Computed values

At the GGA-PBE level, Bi2 Se1 Te3 Tl2 [Cm] shows a CBM effective mass of 0.11 mₑ.

When ZnSe (F-43m) is measured, the electron mass is 0.16 m_e (cubic). At the PBE+D3(BJ) level, zinc blende ZnSe shows a CBM effective mass of 0.10 mₑ.

According to GGA-PBEsol, magnesium germanium nitride [P3m1] ((0001) in-plane biaxial strain of -1.5%) has a CBM effective mass of 0.14 mₑ.

At the GGA-PBE level, zinc blende aluminum phosphide [F-43m] (-1% uniaxial strain parallel to [001]) (remark: doubtful: the result may have an error that comes from the set-up or the analysis) shows a CBM effective mass of 0.34 mₑ.

According to optB88-vdW, Al1 Ga1 N2 [P3m1] ((0001) in-plane biaxial strain of +2.4%) has a CBM effective mass of 0.21 mₑ.

According to WC, Mg1 Te2 Zn1 [P-4m2] has a CBM effective mass of 0.13 mₑ.

According to r2SCAN+D3(BJ), Al2 Ga1 P3 [I-4m2] (+1.6% uniaxial deformation along [001], cell otherwise fixed) has a CBM effective mass of 0.34 mₑ.

In the lab, unstrained SnO2 (P42/mnm) shows an electron mass of 0.3 m_e (density-of-states). At the GGA-PBE level, rutile tin dioxide ((001) in-plane biaxial strain of -0.5%) shows a CBM effective mass of 0.17 mₑ.

At the GGA-PBEsol level, B1 magnesium oxide shows a CBM effective mass of 0.34 mₑ.

According to GGA-PBE, villiaumite (sodium fluoride) (-1% uniaxial strain parallel to [110]) has a CBM effective mass of 0.56 mₑ.

At the r²SCAN level, Na2O [Fm-3m] shows a CBM effective mass of 0.37 mₑ.

Experiment gives SiO2 (amorphous) an electron mass of 0.5 m_e (film, tunnelling effective mass, thermally grown thin oxide, Fowler-Nordheim tunnelling). According to DFT-LDA, beta-cristobalite SiO2 [I-42d] (+2% biaxial strain in the (001) plane) has a CBM effective mass of 0.56 mₑ.

According to GGA-PBEsol, lithium niobite (LiNbO2) (at 4 GPa) has a CBM effective mass of 1.65 mₑ.

At the DFT-LDA level, Al1 Ga1 N3 Sc1 [P3m1] shows a CBM effective mass of 0.46 mₑ.

According to GGA-PBE, half-Heusler HfNiSi has a CBM effective mass of 0.65 mₑ.

In the lab, InGaP2 (alloy, F-43m) shows an electron mass of 0.092 m_e (film, optically detected cyclotron resonance). At the DFT-LDA level, CuAu-ordered InGaP2 (under biaxial strain of +2% in the (001) plane, other dimensions fixed) shows a CBM effective mass of 0.06 mₑ.